DFT results

compound  space group  case  theory  result  measured
lutetium orthovanadate (LuVO<sub>4</sub>)  C2/c  Ru<sub>Lu</sub> defect, 1/4 substitution  HSE06  theoretical largest spacing between adjacent energy levels near the Fermi level 2.197 eV; theoretical highest occupied to lowest unoccupied eigenvalue gap 2.197 eV; net spin magnetic moment per cell 1 μ_B; max. atomic spin moment m<sub>s</sub> 0.697 μ_B  undoped LuVO4 (I41/amd): band gap 3.87 eV (luminescence excitation spectra)
ScInS<sub>2</sub>  P6<sub>3</sub>/mmc  -  HSE06  theoretical largest spacing between adjacent energy levels near the Fermi level 0.931 eV; theoretical highest occupied to lowest unoccupied eigenvalue gap 0.931 eV  -
okayamalite (Ca<sub>2</sub>B<sub>2</sub>SiO<sub>7</sub>)  -  S<sub>O</sub> defect (next to 2 B), 1/28 substitution  HSE06  theoretical largest spacing between adjacent energy levels near the Fermi level 6.061 eV; theoretical highest occupied to lowest unoccupied eigenvalue gap 6.061 eV  -
Cu<sub>2</sub>InAlSSe<sub>3</sub>  P1  neutral Xe<sub>i</sub> defect, simulation box of 40 atoms  B3PW91  theoretical largest spacing between adjacent energy levels near the Fermi level 1.616 eV; theoretical highest occupied to lowest unoccupied eigenvalue gap 1.616 eV  -